First-principles data

Ni3Si [Pm-3m] (-1.6% uniaxial strain along [111]) was studied in PBEsol, where its c-axis resistivity–mean free path product equals 23.69 10⁻¹⁶ Ω m², its total energy per atom referenced to zero strain equals 3.155 meV atom⁻¹ and its tension-positive uniaxial stress equals -6.148 GPa.
TaMo [Pm-3m] was studied in PBEsol, where its a-axis length equals 3.196 Å, its mass per unit volume equals 14.09 g/cm3 and its ⟨dNN⟩ equals 2.768 Å.
HgO2Rb2 [I4/mmm] was studied in PBEsol (remark: without LO-TO splitting), where its top zone-centre optical mode equals 614 cm^-1.
Within PBE, antifluorite lithium oxide (biaxial ε∥ = -1%, (001) plane) is found to have an orientationally averaged effective hole mass (harmonic average) of 1.326 m₀, a total energy per atom referenced to zero strain of 1.091 meV atom⁻¹ and a mean in-plane stress σ∥ (positive = tensile) of -2.079 GPa.
β′-AuZn was studied in PBEsol, where its incompressibility equals 146 GPa. As measured, it has a bulk modulus of 122 GPa (neutron scattering in a pressure cell).
Within PBE+D3(BJ), Cu2O [Pn-3m] (+1.5% uniaxial strain along [001], other dimensions held) is found to have a total energy per atom referenced to zero strain of 1.105 meV atom⁻¹ and a tension-positive uniaxial stress of 1.796 GPa.
Within revPBE, ordered Na0.5Li2.5Sb [P3m1] (remark: doubtful: it includes the strain energy of another functional's geometry) is found to have a ΔE_mix vs. P63/mmc Na3Sb and P63/mmc Li3Sb of 16.79 meV atom⁻¹.
ScAlN2 [P3m1] (+2.4% biaxial strain in the (0001) plane, other dimensions held) was studied in HSE06, where its calculated band gap equals 4.19 eV.
Within PBE, wurtzite beryllium sulfide [P6_3mc] is found to have an incompressibility of 93 GPa. Measurements on BeS (F-43m) find a bulk modulus of 105 GPa.
Within PBEsol+D3(BJ), Al2Li3 [R-3m] is found to have an electronic DOS in a window of about ±0.2 eV centered on the Fermi energy of 0.188 states/eV per atom.
Within PBEsol, wurtzite gallium nitride [P6_3mc] (biaxial ε∥ = -1.6%, (11-20) plane) (remark: doubtful) is found to have a mean in-plane stress σ∥ (positive = tensile) of -6.511 GPa.
ordered Si0.5Sn0.5 [P-6m2] (biaxial ε∥ = +0.75%, (0001) plane) was studied in PBEsol, where its incompressibility equals 58 GPa.
Within PBEsol, bcc tantalum is found to have a mass per unit volume of 16.98 g/cm3, a ⟨dNN⟩ of 2.843 Å, an a-axis length of 3.283 Å and an avg. NN distance at the Ta site (8 neighbors) of 2.843 Å. Experimentally, it has a density of 16.6 g/cm³ (bulk) and a = 3.29 Å (bcc, 298 K).
Within PBE, zinc-blende ZnS [F-43m] is found to have an electron band mass of 0.18 m₀. Experimentally, it has an electron mass of 0.34 m_e (cubic).
AgCuIrRu [P3m1] was studied in r2SCAN, where its electronic DOS in a window of about ±0.2 eV centered on the Fermi energy equals 0.740 states/eV per atom, its average electron speed at the Fermi level equals 4.843 10⁵ m/s, its arithmetic mean of the Voigt and Reuss shear moduli equals 82.21 GPa, its VRH Young's modulus equals 217.6 GPa, its elastic constant C11 equals 400.5 GPa and its elastic constant C12 equals 154.4 GPa.
cadmium chloride (CdCl2) [R-3m] was studied in PBE+D3, where its atomic volume equals 25.3 Å³/atom. Measurements on it find a volume of 24.94 Å³/atom (diffraction).
Within PBEsol, zinc-blende aluminum antimonide is found to have an atomic volume of 29.3 Å³/atom. When AlSb (F-43m) is measured, the volume is 28.86 Å³/atom (diffraction).
Within PET-MAD-S 1.6 (machine-learned potential), AsCaRb [P4/nmm] is found to have an atomic volume of 35.0 Å³/atom.
Within GFN1-xTB (tight binding), zinc-blende aluminum arsenide [F-43m] (biaxial ε∥ = +1.5%, (110) plane) is found to have a total energy per atom referenced to zero strain of 3.595 meV atom⁻¹ and a mean in-plane stress σ∥ (positive = tensile) of 1.766 GPa.
C2PtRb2 [P-3m1] was studied in PBEsol (remark: doubtful), where its orientationally averaged effective hole mass (harmonic average) equals 0.395 m₀.
Within r2SCAN, cubic strontium fluoride [Fm-3m] is found to have a calculated band gap of 7.58 eV.
Within PBEsol, C15 Pd2Sr is found to have an electron-phonon coupling constant λ of 0.152 and an electron mean free path λ (300 K) of 11.06 nm.
MoRu [R-3m] (constrained to the RuRh lattice) was studied in r2SCAN (remark: without LO-TO splitting), where its top zone-centre optical mode equals 201 cm^-1.
Au5Pd [R32] was studied in MACE-MPA-0 (machine-learned potential), where its atomic volume equals 17.6 Å³/atom.